DFT results

formula, symmetry, system, experimental value, theory, remark, result
YCd4O10B3, #8, -, -, r2SCAN+rVV10, -, cohesive energy 5.46 eV per atom
silver niobium oxide, #57, -, "band gap = 2.8 eV (polycrystal, UV-vis absorption)", DFT-HSE06, -, computed bandgap 3.33 eV
Pb7O7BBr3, #15, r2SCAN-optimized structure, -, LC-ωPBE, -, computed bandgap 7.43 eV
hexagonal perovskite MgBa3Sb2O9, -, -, -, BLYP, "of the electrons alone, at long wavelengths", refraction index 1.98; birefringence 0.0468
Pb2(VO)3(SeO3)5, Pnma, -, -, DFT-HSE06, -, computed minimum direct energy gap 3.97 eV
dithallium dicadmium sulfate, #198, -, volume = 14.69 Å³/atom (diffraction), LAK, -, mean atomic volume 15.1 A^3/atom
rocksalt silver(I) chloride, -, -, volume = 21.33 Å³/atom (diffraction), "r2SCAN, at 300 K with vibrations", -, mean atomic volume 21.9 A^3/atom
columbite-type nickel(II) niobate, -, -, -, revTPSS, -, E_f -2.22 eV per atom
Heusler InTiPd2, -, -, -, DFT-HSE06, -, mean atomic volume 16.4 A^3/atom
Gd5Si3, #193, -, "a = 8.51, c = 6.39 Å (Mn5Si3 type)", DFT-r2SCAN, -, lattice constant a 8.612 angstrom; c-axis lattice parameter 6.374 angstrom
tetragonal bismuthyl iodide, -, -, -, rev-vdW-DF2, -, E_f -1.05 eV per atom
tetragonal spinel LiZnNbO4, P4322, -, -, RPBE, -, E_f -2.11 eV per atom